Relaxed structures from a DFT study of interstitial Ni in ZrSiO4 (I41/amd)

They can include metastable forms and reference structures, such as a clean host or a free molecule. Learned potentials proposed many of the starting structures, and made any amorphous part.

A periodic cell (NiO64Si16Zr16, charge -2), relaxed in DD-RSH-CAM with forces of up to 0.16 eV/Å left:
97
Lattice="6.6226 -6.6226 5.988 6.6226 6.6226 5.988 -6.6226 -6.6226 5.988" pbc="T T T"
O -1.214 -1.67 2.653
O 1.22 -1.642 2.658
Si 0.01 -1.604 3.728
Zr 3.262 1.623 3.709
O 3.327 -2.875 4.149
O 3.323 -0.469 4.157
O 0.014 -2.834 4.791
O -0.015 -0.424 4.832
Zr 0.071 -4.942 5.241
Si 3.322 -1.678 5.232
O 4.544 -5.018 5.596
O -4.432 -4.931 5.602
O 2.169 -4.945 5.64
O 2.138 1.637 5.649
O 4.548 1.614 5.645
O -2.037 -4.977 5.669
O 2.11 -1.663 6.293
O 4.525 -1.694 6.316
Si -3.269 -4.984 6.717
Zr 0.01 -1.644 6.707
Si 3.348 1.602 6.718
Zr 6.681 4.994 6.665
Si 3.402 -5.047 6.768
Zr 6.628 -1.727 6.764
O 6.939 -6.201 6.942
O 0.038 -3.761 7.148
O 6.646 2.856 7.144
O 0.041 -6.174 7.166
O 6.618 -3.793 7.162
O 6.631 0.419 7.172
O 2.946 -6.347 7.671
O -3.287 -6.205 7.779
O -3.302 -3.785 7.8
O 3.273 -3.783 7.794
O 3.336 0.394 7.794
O 3.339 2.796 7.805
Zr 3.237 -8.358 8.228
Zr -3.309 -8.307 8.223
Ni 4.835 -6.407 8.176
Si 0.034 -4.963 8.246
Zr 3.33 -1.706 8.23
Si 6.646 1.651 8.218
Si 6.417 -5.023 8.301
O -1.201 -1.707 8.623
O 1.227 -1.686 8.62
O -1.232 -8.286 8.669
O 1.163 -8.347 8.662
O 7.85 -1.67 8.658
O 5.438 -1.643 8.69
O -1.21 -4.983 9.281
O 1.219 -4.952 9.34
O 7.804 -5.037 9.295
O 5.44 1.671 9.299
O 7.853 1.666 9.301
O 5.559 -4.306 9.631
Si -0.029 -8.307 9.748
Zr 3.483 -4.974 9.694
Si 0.015 -1.701 9.684
Zr 3.35 1.637 9.721
Si 6.661 -1.625 9.754
Zr 9.963 1.631 9.755
O 9.954 -2.904 10.129
O 3.319 -2.846 10.129
O 3.311 -9.517 10.154
O 3.268 -7.104 10.155
O 9.926 -0.495 10.153
O 3.333 -0.444 10.158
O 0.011 -0.479 10.719
O -0.006 -9.508 10.821
O -0.002 -7.1 10.815
O 0.027 -2.884 10.783
O 6.65 -0.378 10.787
O 6.802 -2.729 10.924
Zr 0.065 -11.631 11.249
Si 3.303 -8.301 11.223
Zr 0.041 -4.992 11.212
Zr 6.646 -4.875 11.231
Si 3.353 -1.666 11.215
Si 9.952 -1.709 11.22
O 2.084 -5.002 11.705
O 4.526 -5.033 11.698
O 2.105 -8.319 12.313
O 4.518 -8.3 12.292
O 8.751 -1.772 12.298
O 2.15 -1.707 12.288
O 4.561 -1.671 12.287
O 11.18 -1.688 12.261
Si 3.305 -5.006 12.742
Zr 6.659 -1.633 12.735
O 6.65 -6.206 13.175
O 6.632 -3.766 13.162
O 3.311 -6.212 13.825
O 3.331 -3.783 13.807
Zr 3.318 -8.307 14.219
Si 6.642 -4.987 14.227
O 5.428 -4.986 15.282
O 7.863 -4.978 15.286

A periodic cell (NiO64Si16Zr16, charge +4), relaxed in HSE06 with forces of up to 0.30 eV/Å left:
97
Lattice="6.6226 -6.6226 5.988 6.6226 6.6226 5.988 -6.6226 -6.6226 5.988" pbc="T T T"
Ni 1.647 0.129 1.492
O -1.189 -1.705 2.631
O 1.277 -1.362 2.623
Si -0.005 -1.571 3.732
Zr 3.429 1.674 3.787
O 3.366 -0.461 4.148
O 3.331 -2.899 4.187
O 0.1 -2.833 4.737
O -0.025 -0.374 4.816
Zr 0.02 -4.959 5.205
Si 3.318 -1.654 5.257
O 2.074 1.642 5.547
O -2.146 -4.913 5.55
O 4.53 1.675 5.643
O 2.073 -4.981 5.673
O 4.486 -5.021 5.659
O -4.666 -5.235 6.166
O 4.53 -1.659 6.328
O 2.094 -1.65 6.316
Zr 6.417 4.797 6.627
Zr 0.002 -1.663 6.733
Zr 6.612 -1.655 6.749
Si 3.266 1.655 6.668
Si 3.279 -4.972 6.759
Si -3.151 -4.908 6.761
O -0.049 -6.183 7.125
O -0.02 -3.759 7.119
O 6.434 -3.774 7.097
O 6.629 0.421 7.135
O 6.688 2.847 7.14
O 6.479 -6.263 7.185
O -3.185 -6.263 7.776
O 3.343 -6.183 7.836
O 3.314 -3.759 7.841
O 3.28 0.451 7.757
O 3.272 2.868 7.752
O -3.141 -3.774 7.864
Zr 3.28 -8.265 8.248
Si 0.015 -4.971 8.202
Si 6.445 -4.908 8.2
Zr 3.292 -1.663 8.229
Si 6.654 1.622 8.211
Zr -3.123 -8.448 8.334
O 1.24 -8.26 8.642
O -1.236 -1.659 8.633
O 1.2 -1.65 8.645
O 7.811 -1.719 8.636
O -1.155 -8.315 8.671
O 5.376 -1.679 8.672
O 7.96 -5.235 8.795
O -1.192 -5.021 9.302
O 1.221 -4.98 9.288
O 7.84 1.623 9.313
O 5.424 1.664 9.255
O 5.441 -4.912 9.411
Zr 3.383 1.663 9.57
Si 0.068 -8.297 9.747
Si -0.024 -1.654 9.704
Si 6.605 -1.685 9.731
Zr 3.274 -4.959 9.756
Zr 9.893 1.594 9.752
O 3.26 -9.538 10.143
O 3.321 -7.079 10.15
O 9.874 -2.898 10.145
O 9.893 -0.464 10.135
O 3.319 -0.374 10.145
O 3.194 -2.833 10.224
O 0.042 -9.521 10.804
O 0.023 -7.087 10.814
O -0.037 -2.899 10.775
O 6.656 -2.915 10.807
O -0.072 -0.461 10.813
O 6.596 -0.456 10.799
Zr -0.136 -11.572 11.173
Si 3.311 -8.307 11.218
Zr 0.023 -5.029 11.196
Si 9.849 -1.674 11.202
Si 3.299 -1.571 11.229
Zr 6.533 -4.959 11.379
O 2.076 -5 11.636
O 4.492 -4.959 11.694
O 2.105 -8.341 12.313
O 4.54 -8.301 12.276
O 4.483 -1.705 12.33
O 11.072 -1.692 12.279
O 8.677 -1.637 12.307
O 2.016 -1.362 12.338
Si 3.262 -5.001 12.738
Zr 6.636 -1.642 12.701
O 6.637 -6.172 13.193
O 6.644 -3.755 13.197
O 3.287 -6.202 13.814
O 3.229 -3.775 13.809
Zr 3.304 -8.278 14.2
Si 6.65 -4.967 14.281
O 5.386 -4.947 15.306
O 7.843 -4.98 15.401

A periodic cell (NiO64Si16Zr16), relaxed in HSE06 with forces of up to 0.13 eV/Å left:
97
Lattice="6.6226 -6.6226 5.988 6.6226 6.6226 5.988 -6.6226 -6.6226 5.988" pbc="T T T"
Ni 1.547 0.155 1.436
O 1.22 -1.773 2.676
O -1.216 -1.675 2.665
Si -0.004 -1.672 3.743
Zr 3.317 1.692 3.776
O 3.295 -0.43 4.146
O 3.33 -2.862 4.17
O -0.011 -2.868 4.839
O 0.022 -0.434 4.793
Zr 0.003 -4.958 5.246
Si 3.313 -1.635 5.239
O 4.515 -4.933 5.635
O -4.479 -4.799 5.563
O 2.094 -4.952 5.665
O -2.08 -4.928 5.66
O 2.108 1.656 5.686
O 4.531 1.66 5.657
O 2.101 -1.644 6.316
O 4.531 -1.633 6.312
Si -3.315 -4.883 6.71
Si 3.317 -4.949 6.732
Zr 6.627 -1.661 6.739
Zr 0.004 -1.644 6.734
Si 3.325 1.66 6.748
Zr 6.562 4.902 6.709
O 6.365 -6.179 7.139
O 6.637 -3.74 7.142
O 6.606 2.838 7.138
O -0.003 -6.171 7.16
O 0.006 -3.738 7.168
O 6.635 0.424 7.162
O -3.237 -6.151 7.785
O 3.321 -6.167 7.806
O -3.303 -3.713 7.827
O 3.327 -3.735 7.808
O 3.334 0.447 7.822
O 3.325 2.882 7.814
Zr 3.311 -8.258 8.234
Si 0.006 -4.956 8.238
Si 6.681 -4.938 8.249
Zr 3.313 -1.64 8.237
Si 6.63 1.64 8.235
Zr -3.281 -8.33 8.251
O -1.216 -1.642 8.649
O -1.204 -8.27 8.658
O 1.223 -8.27 8.656
O 1.221 -1.652 8.653
O 5.406 -1.65 8.655
O 7.839 -1.654 8.666
O -1.213 -4.963 9.313
O 1.226 -4.963 9.308
O 5.434 -4.952 9.315
O 5.419 1.66 9.312
O 7.849 1.666 9.306
O 7.823 -4.765 9.433
Si 0.011 -8.273 9.732
Zr 3.337 -4.952 9.719
Si 0.001 -1.65 9.722
Si 6.617 -1.641 9.737
Zr 3.323 1.684 9.721
Zr 9.933 1.659 9.734
O 3.337 -9.454 10.126
O 3.314 -7.034 10.149
O 3.32 -2.861 10.145
O 9.942 -2.855 10.16
O 3.308 -0.424 10.173
O 9.925 -0.425 10.153
O -0.006 -9.49 10.801
O 0.008 -7.059 10.807
O -0.018 -2.877 10.79
O 6.582 -2.831 10.842
O 0.007 -0.44 10.803
O 6.62 -0.415 10.802
Zr -0.008 -11.578 11.213
Si 3.317 -8.255 11.22
Zr 0.014 -4.979 11.22
Zr 6.626 -4.94 11.234
Si 3.318 -1.655 11.228
Si 9.912 -1.639 11.228
O 4.526 -4.957 11.642
O 2.097 -4.955 11.651
O 2.101 -8.265 12.297
O 4.531 -8.259 12.298
O 2.091 -1.712 12.303
O 4.52 -1.651 12.317
O 11.119 -1.658 12.304
O 8.699 -1.64 12.302
Si 3.315 -4.968 12.719
Zr 6.616 -1.639 12.725
O 6.617 -6.179 13.138
O 6.618 -3.742 13.152
O 3.313 -6.181 13.796
O 3.335 -3.764 13.81
Zr 3.311 -8.259 14.223
Si 6.625 -4.967 14.217
O 5.411 -4.965 15.299
O 7.842 -4.972 15.282

A periodic cell (NiO64Si16Zr16, charge -1, net moment 1 μB), relaxed in HSE06 with forces of up to 0.18 eV/Å left:
97
Lattice="6.6226 -6.6226 5.988 6.6226 6.6226 5.988 -6.6226 -6.6226 5.988" pbc="T T T"
O -1.214 -1.753 2.651
O 1.23 -1.668 2.661
Si 0.01 -1.638 3.732
Zr 3.277 1.627 3.727
O 3.33 -2.877 4.142
O 3.325 -0.455 4.159
O 0.015 -2.852 4.815
O -0.035 -0.419 4.801
Zr 0.029 -4.948 5.24
Si 3.324 -1.673 5.233
O -4.486 -4.973 5.635
O 4.515 -4.976 5.58
O 2.113 -4.924 5.635
O -2.069 -4.976 5.669
O 2.129 1.634 5.655
O 4.556 1.621 5.653
O 2.102 -1.669 6.297
O 4.534 -1.684 6.319
Si -3.297 -4.989 6.734
Si 3.338 -4.984 6.716
Zr 0.009 -1.648 6.72
Si 3.348 1.609 6.726
Zr 6.704 4.922 6.68
Zr 6.629 -1.699 6.753
O 6.823 -6.225 7.06
O 6.617 -3.771 7.148
O 6.655 2.838 7.133
O 0.035 -6.176 7.157
O 0.016 -3.748 7.155
O 6.624 0.404 7.172
O 3.055 -6.267 7.725
Ni 5.015 -6.46 7.792
O -3.297 -6.213 7.798
O -3.322 -3.778 7.816
O 3.328 -3.769 7.791
O 3.334 0.398 7.809
O 3.331 2.818 7.812
Zr -3.295 -8.305 8.228
Si 0.03 -4.962 8.243
Zr 3.33 -1.692 8.238
Si 6.636 1.636 8.223
Zr 3.255 -8.374 8.255
Si 6.422 -4.922 8.333
O -1.209 -1.681 8.64
O 1.231 -1.676 8.629
O -1.221 -8.286 8.659
O 1.195 -8.324 8.67
O 7.856 -1.673 8.653
O 5.431 -1.648 8.692
O -1.212 -4.986 9.293
O 1.236 -4.96 9.323
O 7.787 -5.027 9.311
O 5.422 1.669 9.304
O 7.852 1.66 9.297
O 5.525 -4.29 9.607
Si -0.018 -8.306 9.745
Zr 3.476 -4.999 9.667
Si 0.016 -1.684 9.701
Zr 3.336 1.618 9.732
Zr 9.949 1.64 9.719
Si 6.664 -1.637 9.756
O 3.314 -7.112 10.128
O 3.294 -2.881 10.132
O 3.3 -9.534 10.161
O 9.963 -2.9 10.153
O 3.333 -0.456 10.157
O 9.914 -0.469 10.163
O -0.003 -9.523 10.811
O -0.001 -7.093 10.814
O 0.021 -2.891 10.788
O 0.024 -0.467 10.762
O 6.644 -0.386 10.794
O 6.832 -2.755 10.924
Zr 0.039 -11.618 11.242
Si 3.313 -8.304 11.226
Zr 0.045 -5.002 11.204
Si 3.353 -1.689 11.214
Si 9.948 -1.688 11.232
Zr 6.652 -4.889 11.254
O 4.547 -5.06 11.68
O 2.097 -5.021 11.673
O 2.101 -8.3 12.304
O 4.527 -8.308 12.3
O 2.15 -1.704 12.301
O 4.571 -1.685 12.285
O 8.757 -1.72 12.334
O 11.181 -1.657 12.296
Si 3.316 -5.016 12.724
Zr 6.659 -1.632 12.739
O 6.658 -6.202 13.159
O 6.638 -3.755 13.169
O 3.314 -6.218 13.822
O 3.338 -3.782 13.791
Zr 3.321 -8.302 14.226
Si 6.644 -4.987 14.228
O 5.426 -4.995 15.289
O 7.865 -4.98 15.299

A periodic cell (NiO64Si16Zr16), relaxed in DD-RSH-CAM with forces of up to 0.12 eV/Å left:
97
Lattice="6.6226 -6.6226 5.988 6.6226 6.6226 5.988 -6.6226 -6.6226 5.988" pbc="T T T"
O 1.211 -1.766 2.682
O -1.208 -1.667 2.664
Si -0.004 -1.673 3.746
Zr 3.321 1.686 3.771
O 3.332 -2.857 4.171
O 3.297 -0.439 4.15
O -0.018 -2.862 4.84
O 0.016 -0.443 4.796
Zr -0.001 -4.956 5.246
Si 3.313 -1.638 5.24
O 4.51 -4.942 5.64
O -4.473 -4.804 5.562
O 2.102 -4.955 5.662
O -2.088 -4.929 5.656
O 2.112 1.66 5.68
O 4.521 1.658 5.657
O 2.105 -1.647 6.314
O 4.523 -1.633 6.312
Si 3.315 -4.951 6.732
Si -3.313 -4.889 6.71
Zr 6.626 -1.652 6.737
Zr 0 -1.646 6.733
Si 3.32 1.66 6.745
Zr 6.578 4.91 6.718
O 6.632 -3.742 7.148
O 6.601 2.838 7.141
O 0 -6.164 7.161
O 6.42 -6.161 7.153
O 0.001 -3.746 7.169
O 6.634 0.436 7.162
Ni -5.024 -6.459 7.409
O 3.318 -6.16 7.807
O -3.214 -6.142 7.787
O -3.302 -3.723 7.824
O 3.32 -3.743 7.806
O 3.325 0.453 7.818
O 3.321 2.874 7.813
Zr 3.312 -8.261 8.237
Si 0.003 -4.957 8.238
Zr 3.313 -1.642 8.236
Si 6.627 1.645 8.234
Zr -3.282 -8.328 8.251
Si 6.658 -4.93 8.252
O -1.198 -8.271 8.657
O 1.217 -8.269 8.657
O 7.831 -1.652 8.664
O -1.209 -1.636 8.654
O 1.211 -1.65 8.654
O 5.415 -1.644 8.655
O -1.204 -4.96 9.318
O 1.214 -4.959 9.31
O 5.425 -4.941 9.315
O 5.424 1.659 9.31
O 7.839 1.668 9.304
O 7.805 -4.815 9.42
Si 0.01 -8.27 9.73
Zr 3.326 -4.953 9.724
Si 0.001 -1.645 9.727
Si 6.619 -1.639 9.736
Zr 3.322 1.685 9.722
Zr 9.931 1.658 9.734
O 3.339 -9.445 10.125
O 3.326 -2.856 10.138
O 3.311 -7.041 10.152
O 9.938 -2.852 10.161
O 3.301 -0.434 10.173
O 9.927 -0.436 10.154
O -0.009 -9.48 10.799
O 0.008 -7.063 10.805
O -0.021 -2.864 10.794
O 6.596 -2.826 10.835
O 0.012 -0.442 10.809
O 6.622 -0.423 10.803
Zr -0.012 -11.568 11.206
Si 3.316 -8.255 11.221
Zr 0.011 -4.973 11.222
Zr 6.62 -4.942 11.234
Si 3.317 -1.66 11.225
Si 9.917 -1.644 11.229
O 4.515 -4.96 11.645
O 2.101 -4.951 11.654
O 2.105 -8.271 12.295
O 4.521 -8.258 12.3
O 2.103 -1.732 12.299
O 4.516 -1.655 12.311
O 11.12 -1.655 12.304
O 8.711 -1.641 12.302
Si 3.313 -4.969 12.722
Zr 6.619 -1.642 12.724
O 6.617 -6.172 13.139
O 6.617 -3.748 13.149
O 3.307 -6.176 13.796
O 3.337 -3.772 13.812
Zr 3.311 -8.262 14.221
Si 6.621 -4.964 14.214
O 5.418 -4.966 15.299
O 7.829 -4.968 15.282

A periodic cell (NiO64Si16Zr16), relaxed in DD-RSH-CAM with forces of up to 0.19 eV/Å left:
97
Lattice="6.6226 -6.6226 5.988 6.6226 6.6226 5.988 -6.6226 -6.6226 5.988" pbc="T T T"
O -1.216 -1.689 2.664
O 1.211 -1.712 2.663
Si -0.003 -1.659 3.737
Zr 3.319 1.696 3.795
O 3.303 -0.439 4.149
O 3.325 -2.853 4.164
O 0.007 -2.857 4.823
O 0.012 -0.44 4.799
Zr 0.003 -4.948 5.243
Si 3.311 -1.637 5.241
O -4.47 -4.861 5.578
O 4.496 -4.936 5.624
O 2.099 -4.955 5.667
O -2.08 -4.909 5.656
O 2.123 1.651 5.704
O 4.53 1.665 5.666
O 2.107 -1.644 6.316
O 4.521 -1.637 6.311
Si 3.317 -4.952 6.733
Si -3.298 -4.884 6.717
Zr 6.619 -1.674 6.744
Zr 0.002 -1.643 6.724
Zr 6.518 4.892 6.694
Si 3.333 1.659 6.759
O 6.338 -6.213 7.094
O 6.6 -3.753 7.141
O 6.607 2.836 7.139
O -0.005 -6.164 7.16
O 0.008 -3.745 7.164
O 6.632 0.431 7.162
Ni -5.052 -6.462 7.398
O -3.197 -6.151 7.781
O 3.323 -6.167 7.802
O -3.285 -3.72 7.827
O 3.331 -3.747 7.811
O 3.339 0.449 7.828
O 3.327 2.876 7.823
Zr 3.3 -8.264 8.244
Si 0.011 -4.955 8.237
Si 6.746 -4.961 8.241
Zr 3.314 -1.645 8.237
Si 6.629 1.64 8.231
Zr -3.26 -8.339 8.263
O 1.213 -1.657 8.648
O -1.21 -1.649 8.643
O -1.198 -8.278 8.663
O 1.215 -8.268 8.657
O 7.827 -1.655 8.669
O 5.408 -1.647 8.659
O -1.195 -4.958 9.32
O 1.227 -4.966 9.305
O 5.469 -4.971 9.298
O 5.428 1.663 9.31
O 7.844 1.666 9.299
O 7.827 -4.708 9.503
Si 0.015 -8.277 9.734
Zr 3.364 -4.953 9.713
Si 0 -1.656 9.713
Si 6.611 -1.635 9.739
Zr 3.325 1.682 9.726
Zr 9.929 1.654 9.735
O 3.318 -9.45 10.136
O 3.313 -7.045 10.149
O 3.303 -2.853 10.157
O 9.939 -2.846 10.159
O 3.319 -0.431 10.167
O 9.919 -0.434 10.154
O -0.002 -9.486 10.8
O 0.009 -7.072 10.807
O -0.022 -2.869 10.792
O -0.007 -0.454 10.788
O 6.619 -0.413 10.801
O 6.569 -2.806 10.854
Zr -0.032 -11.579 11.207
Si 3.314 -8.254 11.225
Zr 0.021 -4.99 11.215
Zr 6.629 -4.93 11.232
Si 3.308 -1.644 11.23
Si 9.896 -1.642 11.226
O 4.517 -4.952 11.637
O 2.102 -4.956 11.651
O 2.106 -8.268 12.303
O 4.523 -8.26 12.296
O 4.502 -1.662 12.323
O 11.098 -1.676 12.301
O 2.084 -1.632 12.305
O 8.697 -1.639 12.302
Si 3.315 -4.967 12.715
Zr 6.615 -1.639 12.722
O 6.621 -6.175 13.147
O 6.62 -3.745 13.156
O 3.317 -6.17 13.795
O 3.325 -3.763 13.801
Zr 3.312 -8.26 14.218
Si 6.627 -4.965 14.217
O 5.414 -4.958 15.293
O 7.832 -4.968 15.289

A periodic cell (NiO64Si16Zr16, charge -1, net moment 1 μB), relaxed in DD-RSH-CAM with forces of up to 0.12 eV/Å left:
97
Lattice="6.6226 -6.6226 5.988 6.6226 6.6226 5.988 -6.6226 -6.6226 5.988" pbc="T T T"
O -1.2 -1.749 2.646
O 1.229 -1.675 2.662
Si 0.01 -1.641 3.729
Zr 3.276 1.629 3.731
O 3.337 -2.87 4.148
O 3.328 -0.463 4.161
O 0.008 -2.848 4.811
O -0.028 -0.43 4.801
Zr 0.012 -4.944 5.23
Si 3.326 -1.672 5.235
O -4.48 -4.969 5.635
O 4.488 -5.005 5.609
O 2.093 -4.903 5.611
O -2.085 -4.976 5.668
O 2.14 1.639 5.659
O 4.55 1.623 5.655
O 2.111 -1.668 6.296
O 4.527 -1.685 6.323
Si -3.302 -4.987 6.738
Si 3.283 -4.976 6.706
Zr 0.012 -1.65 6.712
Si 3.352 1.61 6.727
Zr 6.731 4.914 6.672
Zr 6.631 -1.704 6.757
O 6.846 -6.235 7.04
O 6.65 2.831 7.13
O 0.027 -6.172 7.156
O 0.014 -3.758 7.154
O 6.613 -3.784 7.159
O 6.62 0.405 7.171
Ni 4.97 -6.464 7.72
O 3.015 -6.265 7.69
O -3.296 -6.205 7.8
O -3.321 -3.785 7.818
O 3.308 -3.778 7.788
O 3.333 0.408 7.81
O 3.329 2.815 7.812
Zr -3.29 -8.307 8.234
Si 0.026 -4.965 8.244
Zr 3.332 -1.688 8.236
Si 6.632 1.634 8.216
Zr 3.245 -8.383 8.26
Si 6.407 -4.926 8.35
O -1.198 -1.685 8.638
O 1.227 -1.679 8.626
O -1.213 -8.29 8.664
O 1.191 -8.331 8.675
O 7.855 -1.674 8.657
O 5.444 -1.648 8.692
O -1.209 -4.987 9.293
O 1.22 -4.965 9.326
O 7.779 -5.032 9.317
O 5.422 1.666 9.296
O 7.839 1.659 9.288
Zr 3.527 -4.996 9.649
O 5.552 -4.269 9.641
Si -0.018 -8.316 9.75
Si 0.021 -1.689 9.698
Zr 3.33 1.618 9.736
Zr 9.943 1.643 9.717
Si 6.669 -1.634 9.758
O 3.33 -7.116 10.119
O 3.317 -2.869 10.124
O 3.297 -9.522 10.159
O 9.973 -2.885 10.16
O 3.337 -0.461 10.159
O 9.913 -0.472 10.163
O -0.001 -9.522 10.819
O 0 -7.108 10.814
O 0.03 -2.885 10.786
O 0.031 -0.478 10.755
O 6.642 -0.386 10.789
O 6.835 -2.733 10.936
Si 3.318 -8.297 11.223
Zr 0.053 -5.007 11.2
Si 3.366 -1.69 11.211
Si 9.957 -1.678 11.237
Zr 0.041 -11.626 11.258
Zr 6.661 -4.883 11.263
O 4.536 -5.054 11.683
O 2.089 -5.02 11.694
O 2.112 -8.295 12.3
O 4.523 -8.303 12.299
O 2.168 -1.712 12.294
O 4.571 -1.68 12.287
O 8.772 -1.732 12.337
O 11.183 -1.612 12.301
Si 3.311 -5.013 12.726
Zr 6.661 -1.63 12.739
O 6.652 -6.198 13.169
O 6.64 -3.766 13.175
O 3.32 -6.209 13.824
O 3.34 -3.789 13.795
Zr 3.322 -8.301 14.224
Si 6.64 -4.989 14.237
O 5.43 -4.995 15.302
O 7.857 -4.983 15.303

A periodic cell (NiO64Si16Zr16, charge +1, atomic moments summing to 1 μB), relaxed in r2SCAN:
97
Lattice="6.6226 -6.6226 5.988 6.6226 6.6226 5.988 -6.6226 -6.6226 5.988" pbc="T T T"
O 1.228 -1.525 2.628
O -1.22 -1.715 2.665
Si 0.004 -1.628 3.727
Zr 3.333 1.672 3.773
O 3.323 -0.439 4.144
O 3.307 -2.876 4.161
O 0.068 -2.861 4.779
O -0.025 -0.415 4.802
Zr 0.028 -4.954 5.22
Si 3.314 -1.646 5.234
O -2.064 -4.886 5.614
O 4.515 -4.948 5.641
O 2.093 -4.979 5.659
O 2.102 1.646 5.659
O 4.537 1.655 5.665
O -4.532 -5.061 5.777
O 4.538 -1.657 6.298
O 2.097 -1.639 6.306
Si 3.308 -4.971 6.734
Si -3.205 -4.891 6.734
Zr 0.006 -1.645 6.726
Zr 6.627 -1.649 6.737
Si 3.315 1.649 6.737
Zr 6.535 4.88 6.688
O 6.612 -3.737 7.144
O 6.636 2.851 7.149
Ni -4.999 -6.519 7.249
O -0.015 -6.177 7.151
O 6.377 -6.168 7.191
O 0.003 -3.737 7.151
O 6.63 0.424 7.151
O -3.142 -6.17 7.782
O 3.327 -6.192 7.803
O -3.269 -3.723 7.829
O 3.308 -3.749 7.796
O 3.319 0.432 7.812
O 3.306 2.868 7.809
Zr 3.305 -8.284 8.237
Si 0.002 -4.958 8.223
Zr 3.315 -1.666 8.225
Si 6.629 1.635 8.224
Zr -3.229 -8.36 8.252
Si 6.576 -4.908 8.257
O -1.219 -1.635 8.648
O -1.193 -8.296 8.664
O 1.235 -8.265 8.653
O 1.226 -1.653 8.66
O 5.404 -1.655 8.653
O 7.844 -1.656 8.659
O -1.214 -4.962 9.306
O 1.221 -4.97 9.296
O 5.382 -4.9 9.339
O 7.823 -4.937 9.316
O 7.851 1.65 9.291
O 5.408 1.651 9.286
Si 0.029 -8.279 9.731
Zr 3.306 -4.975 9.73
Si -0.002 -1.648 9.719
Si 6.622 -1.647 9.729
Zr 3.328 1.641 9.705
Zr 9.929 1.639 9.728
O 3.327 -7.073 10.148
O 3.326 -2.888 10.134
O 3.271 -9.523 10.167
O 9.919 -2.876 10.156
O 3.321 -0.439 10.178
O 9.931 -0.435 10.156
O 0.023 -9.503 10.795
O 0.01 -7.061 10.797
O -0.034 -2.886 10.778
O 6.625 -2.859 10.812
O -0.009 -0.441 10.814
O 6.616 -0.422 10.795
Zr -0.052 -11.568 11.205
Si 3.313 -8.29 11.225
Zr 0.009 -4.984 11.211
Zr 6.62 -4.95 11.243
Si 3.329 -1.688 11.217
Si 9.903 -1.657 11.22
O 2.092 -4.973 11.649
O 4.533 -4.971 11.662
O 2.098 -8.278 12.303
O 4.541 -8.295 12.286
O 2.095 -1.756 12.283
O 4.536 -1.686 12.305
O 11.116 -1.679 12.295
O 8.697 -1.645 12.297
Si 3.312 -4.984 12.719
Zr 6.634 -1.646 12.716
O 6.641 -6.182 13.154
O 6.644 -3.742 13.16
O 3.311 -6.195 13.796
O 3.318 -3.773 13.807
Zr 3.314 -8.263 14.221
Si 6.641 -4.965 14.227
O 5.409 -4.96 15.291
O 7.846 -4.974 15.324

A periodic cell (NiO64Si16Zr16, charge -1, atomic moments summing to 0.7 μB), relaxed in r2SCAN with forces of up to 0.28 eV/Å left:
97
Lattice="6.6226 -6.6226 5.988 6.6226 6.6226 5.988 -6.6226 -6.6226 5.988" pbc="T T T"
O -1.2 -1.72 2.66
O 1.238 -1.749 2.695
Si 0.007 -1.706 3.745
Zr 3.351 1.645 3.749
O 3.339 -2.891 4.185
O 3.317 -0.455 4.194
O -0.004 -2.909 4.836
O 0.002 -0.47 4.799
Zr -0.014 -4.999 5.257
Si 3.324 -1.675 5.26
O 4.548 -4.958 5.649
O -2.1 -5.011 5.676
O 2.101 -4.979 5.679
O 2.11 1.635 5.68
O 4.555 1.642 5.664
O 2.1 -1.679 6.323
O 4.544 -1.663 6.327
Si 3.342 -4.961 6.729
Si -3.429 -4.919 6.667
Zr 0.006 -1.685 6.733
Zr 6.64 -1.697 6.731
Si 3.334 1.641 6.736
Zr 6.572 4.877 6.727
Ni -4.925 -6.434 7.031
O 0.024 -6.216 7.177
O 0.008 -3.774 7.174
O 6.625 -3.772 7.177
O 6.652 0.387 7.171
O 6.634 2.812 7.157
O 6.377 -6.284 7.256
O 3.348 -6.179 7.807
O -3.286 -3.753 7.825
O 3.335 -3.743 7.81
O 3.346 0.418 7.794
O 3.326 2.872 7.794
O -3.143 -6.189 7.879
Zr 3.339 -8.257 8.219
Si 0.026 -4.993 8.243
Si 6.68 -4.995 8.246
Zr 3.322 -1.648 8.247
Si 6.658 1.605 8.244
Zr -3.272 -8.308 8.275
O -1.215 -1.69 8.649
O -1.182 -8.311 8.662
O 1.25 -8.307 8.674
O 1.222 -1.68 8.666
O 5.411 -1.675 8.673
O 7.849 -1.695 8.661
O -1.179 -4.989 9.328
O 1.254 -4.984 9.305
O 5.441 -4.941 9.327
O 5.439 1.632 9.312
O 7.873 1.626 9.314
O 7.85 -4.961 9.386
Si 0.028 -8.308 9.742
Zr 3.353 -4.947 9.727
Si -0.005 -1.69 9.731
Si 6.632 -1.68 9.739
Zr 9.972 1.632 9.744
Zr 3.346 1.724 9.714
O 3.474 -9.396 10.058
O 3.323 -7.012 10.166
O 3.328 -2.856 10.164
O 9.933 -2.893 10.158
O 9.935 -0.458 10.152
O 3.294 -0.41 10.163
O -0.011 -9.509 10.816
O 0.019 -7.076 10.798
O -0.011 -2.924 10.789
O 6.629 -2.888 10.824
O -0.033 -0.49 10.812
O 6.633 -0.454 10.803
Si 3.342 -8.258 11.209
Zr 0.032 -5.007 11.234
Zr 6.64 -4.988 11.233
Si 9.915 -1.674 11.221
Si 3.331 -1.63 11.229
Zr 0.106 -11.628 11.27
O 2.212 -10.995 11.409
O 2.113 -4.953 11.663
O 4.547 -4.965 11.66
O 2.111 -8.276 12.273
O 4.545 -8.281 12.298
O 2.092 -1.713 12.298
O 4.54 -1.659 12.309
O 8.702 -1.657 12.295
O 11.128 -1.699 12.292
Si 3.331 -4.979 12.736
Zr 6.633 -1.681 12.728
O 6.627 -6.221 13.133
O 6.644 -3.776 13.164
O 3.321 -6.212 13.788
O 3.352 -3.767 13.814
Zr 3.317 -8.303 14.21
Si 6.633 -5.013 14.223
O 5.413 -5.02 15.279
O 7.868 -5.048 15.264
